DFT results

## SnO2 [C2221]
SevenNet-0 (machine-learned potential) results
volume: 23.7 Å³/atom
expt.: SnO2 (P42/mnm): volume 11.92 Å³/atom (diffraction)

## rammelsbergite (NiAs2) [Pnnm], +3.6% uniaxial strain along [010]
r2SCAN results
volume: 16.6 Å³/atom
expt.: unstrained NiAs2 (Pnnm): volume 16.29 Å³/atom (diffraction)

## WMo3SeTe7 [P3m1], +1.5% biaxial strain in the (0001) plane
r2SCAN+rVV10 results
volume: 25.6 Å³/atom

## orthorhombic Zn2AuMn3 [Cmmm], uniaxial strain ε = +0.8% along [001]
MACE-MPA-0 (machine-learned potential) results
volume: 14.7 Å³/atom

## orthorhombic Nb2Cr2SrO9 [Cmc21]
PBE+U results
volume: 13.4 Å³/atom

## monoclinic ordered AlP0.75As0.25 [Cm]
PET-OMat-S (machine-learned potential) results
volume: 21.5 Å³/atom

## GaAs, under biaxial strain of -1.5% in the (001) plane
RPBE results
volume: 24.2 Å³/atom
expt.: unstrained GaAs (F-43m): volume 22.59 Å³/atom (diffraction)

## orthorhombic Pt2NiMnO6 [Pbam]
PBE+U results
volume: 11.3 Å³/atom

## monoclinic Ni3CoGe4 [Pm], uniaxial strain ε = -2% along [001]
PET-OMat-S (machine-learned potential) results
volume: 13.5 Å³/atom

## Ta2W3N5 [Cm]
r2SCAN results
volume: 10.5 Å³/atom

## B2 ZrRu [Pm-3m], at 20 GPa
RPBE results
volume: 16.2 Å³/atom
expt.: ZrRu (Pm-3m) at ambient pressure: volume 17.16 Å³/atom (diffraction)

## ZrN [P63/mmc], started as P63mc
MACE-MPA-0 (machine-learned potential) results
volume: 12.6 Å³/atom
expt.: ZrN (Fm-3m): volume 11.99 Å³/atom (diffraction)

## monoclinic SiC [C2/c]
LDA results
volume: 10.0 Å³/atom
expt.: SiC (27-layer polytype, R3m): volume 10.34 Å³/atom (diffraction)

## orthorhombic NiHfSi4 [Amm2], at p = 4 GPa
PW91 results
volume: 14.3 Å³/atom

## monoclinic VHfO4 [Pc], under biaxial strain of +1% in the (001) plane
PBEsol results
volume: 10.5 Å³/atom

## rhombohedral Ru8Nb2TaTi [R3m]
r2SCAN results
volume: 15.3 Å³/atom